Computed values

compound, space group, theory, energy of formation [eV per atom], experiment
tetragonal ZrIr4Zn2Ga, P4/mmm, DFT-r2SCAN, -0.6, -
alpha-caesium lead iodide, -, r2SCAN+rVV10, -1.1, CsPbI3 (Pnma): formation enthalpy -538.9 kJ/mol (solution calorimetry in DMSO)
orthorhombic Ta14WRu, Cmmm, DFT-r2SCAN, -0.1, -
cubic VCrRuGa, F-43m, DFT-r2SCAN, -0.3, -
monoclinic lithium fluorosulfate, C2/m, r2SCAN+rVV10, -2.0, -
rhombohedral C21H30AuF6Sb, R3, r2SCAN+rVV10, -0.4, -
rhombohedral Mg2Zr2Rh3, R-3m, DFT-r2SCAN, -0.7, -
monoclinic thallium iron trichloride, C2/c, r2SCAN+U+rVV10, -1.2, -
tetragonal Sr2Mg5Ga3, P-4m2, DFT-r2SCAN, -0.2, -
trigonal MnTiTe4, P-3m1, r2SCAN+rVV10, -0.6, -
tetragonal Ca4LaIn5, P4/mmm, DFT-r2SCAN, -0.6, -
tetragonal Ca2MgIn2, P4/mbm, DFT-r2SCAN, -0.4, -
GdYP2, R-3m, DFT-r2SCAN, -1.8, -
rhombohedral LiPmTe2, R-3m, r2SCAN+rVV10, -1.5, -
monoclinic NaPuO4, P21/c, DFT-r2SCAN, -2.3, -
cubic Cr6AlGe, Pm-3, DFT-r2SCAN, 0.0, -